First-principles data

Task: estimate the PBEsol+D3 result for a neutral In self-interstitial (In_i) in ordered In0.4Ga0.6As [R3m] (30-atom cell, chemical potentials of the pure elements) (remark: doubtful: it includes the strain energy of another functional's geometry).
Answer: energy of formation 1.59 eV

Task: estimate the PBE result for sulvanite-type Cu3TaS4.
Answer: cell length a 5.567 Å
In the lab, it shows a = 5.519 Å (powder, X-ray diffraction).

Task: estimate the PBE result for CdIn4As4Se [R3m].
Answer: cell length a 4.377 Å, c lattice constant 53.66 Å, mass per unit volume 5.319 g cm⁻³, avg. NN distance rNN 2.663 Å and mean In–neighbor distance (4 nearest neighbors) 2.677 Å

Q: What does LDA give for Si at the Ga position (Si_Ga) (next to 4 Bi) in InGa2SbBi2 [P3m1] (1-in-8 replacement)?
A: The ΔE_sub is 1.08 eV.

Task: estimate the LDA result for an ordered AlP0.5As0.5(11-20) slab [R3m] (9.9 Å thin film).
Answer: electron affinity (EA) 4.72 eV

Q: What does r2SCAN give for the (100) surface of Ga3NSb2 [I-4m2] (7.8 Å film)?
A: The E_surf is 0.21 J m⁻².

Task: estimate the PBE result for Cu at the Zn position (Cu_Zn) in ZnTe [F-43m] (1-in-16 replacement).
Answer: cell length a 6.161 Å, average of the 4 shortest interatomic distances from the doping site 2.594 Å and relative variation of the volume per atom -1.022 %

Task: estimate the PBEsol+D3(BJ) result for H substituting for F (next to 3 Sn and 1 Sr) in SrSnF4 [R-3m] (1 in 16) (remark: doubtful: it includes the strain energy of another functional's geometry).
Answer: ΔE_sub 4.68 eV

Q: What does PBEsol give for KFe2As2 [I4/mmm]?
A: The mean density of states in a window of roughly ±0.4 eV centred on EF is 0.783 states/eV per atom, the spin polarisation of the electronic states near the Fermi level is -54.44 % and the largest single-site spin moment (m_max) is 0.813 μ_B.

Task: estimate the r2SCAN result for MgCdZnCuO4 [Pm].
Answer: calculated bandgap 0.00 eV

Task: estimate the LDA result for a Li3Ga2(0001) slab [R-3m] (9.2 Å thin film).
Answer: electron work function 4.24 eV

Q: What does LDA give for FeW [Pm-3m] (remark: doubtful: it includes the strain energy of another functional's geometry)?
A: The mixing enthalpy (reference states: W and Fe, both in space group Im-3m) is 152.6 meV per atom.